GaLi3N2 [Ia-3, no. 206]; PET-OMat-S (machine-learned potential); V/N 9.4 Å3/atom; vs expt.: volume = 9.20 Å³/atom (diffraction)
Al2AgCuTe4 [P1, no. 1], +2% biaxial strain in the (001) plane; SevenNet-0 (machine-learned potential); V/N 30.5 Å3/atom
ZnRb2GeSe4 [P4/nbm, no. 125]; r2SCAN; V/N 28.5 Å3/atom
Ag2CaSe2 [P-3m1, no. 164]; PBEsol; V/N 22.2 Å3/atom
PtW3 [Pm-3n, no. 223]; WC; V/N 15.6 Å3/atom
AuCuZn2 [Pmmn], -2.4% biaxial strain in the (001) plane; PBEsol; V/N 13.7 Å3/atom; vs expt.: unstrained AuCuZn2 (Fm-3m): volume = 14.26 Å³/atom (diffraction)
Ba6SnO8 [Fm-3m], -3% biaxial strain in the (001) plane; r2SCAN; V/N 20.1 Å3/atom
ZnHgSSe [P2/m, no. 10]; PBEsol; V/N 19.5 Å3/atom
PdFeS2 [P-6m2, no. 187], at 8 GPa; LDA; V/N 13.5 Å3/atom
Bi2Pb4O [I4/mmm, no. 139]; MACE-MPA-0 (machine-learned potential); V/N 30.0 Å3/atom
AlCu5Ni6 [Immm, no. 71], +2% uniaxial strain along [010]; PET-OMat-S (machine-learned potential); V/N 11.3 Å3/atom
Sc4SbTe3 [Pmm2, no. 25]; HSE06; V/N 25.5 Å3/atom